Compound & Symmetry & Case & observed & Functional & Theoretical energy gap [eV] \\
\hline
HfTaCN(11-20) surface & P3m1 & 7.7 Å thin film & - & r2SCAN+D3(BJ) & 0.00 \\
LiBa$_2$CuP$_2$(11-20) surface & P-6m2 & 10.7 Å thin film & - & HSE & 1.28 \\
Sc$_2$CrH$_6$(111) surface & Fm-3m & 15.0 Å thin film & - & r²SCAN & 0.88 \\
B$_4$AlSbP$_2$As$_2$ & Imm2 & - & - & LDA & 0.00 \\
In$_2$SnO$_5$(001) surface & Cmcm & 15.7 Å thin film & - & HSE12 & 3.41 \\
Sr$_2$In$_3$GaS$_8$ & P222 & - & - & vdW-DF3-opt1 & 2.33 \\
TiSiGe & Pm & - & - & HSE & 0.00 \\
ZrSnSe$_4$ & Cmc2$_1$ & nanosheet, number of layers: 2 & - & r2SCAN+D3(BJ) & 0.91 \\
Mg5Sn2 & Ibam & (110) surface, 13.1 Å film & - & HSE & 0.00 \\
PtNi3 & R-3m & (10-10) surface, 5.3 Å film & - & r²SCAN & 0.00 \\
HgP$_2$ & Pna2$_1$ & - & - & HSE & 1.93 \\
IrSn4 & P4/nbm & (100) surface, 6.3 Å film & bulk IrSn4 (I41/acd): band gap 0 eV (a metal, no gap) & HSE & 0.00 \\
ZnTa$_2$O$_6$(100) surface & Imm2 & 8.4 Å thin film & bulk ZnTa2O6 (Pbcn): band gap 4.36 eV & HISS & 5.59 \\
Zr$_3$Zn$_4$In$_2$(110) surface & C2/m & 7.9 Å thin film & - & r2SCAN+D3(BJ)-ATM & 0.00 \\
Rh$_5$NiIn$_6$(001) surface & P2/m & 13.7 Å thin film & - & HSE & 0.00 \\
FrGaS$_2$(001) surface & C2/c & 10.9 Å thin film & - & TASK & 4.20 \\